Calculated properties

In6S7 (P2_1/m, #11) | revPBE | formation energy -0.47 eV/atom
rutile TiO2 (P42/mnm) | DFT-LDA | volume 10.1 Å³/atom [measured: volume 10.41 Å³/atom (diffraction)]
rock-salt TiN (Fm-3m) | vdW-DF3-opt2 | volume 9.4 Å³/atom [measured: volume 9.51 Å³/atom (diffraction)]
USi2 (I41/amd) | GGA-PBEsol | lattice constant a 3.861 Å | lattice constant c 14.057 Å [measured: a = 3.98 Å (X-ray diffraction)]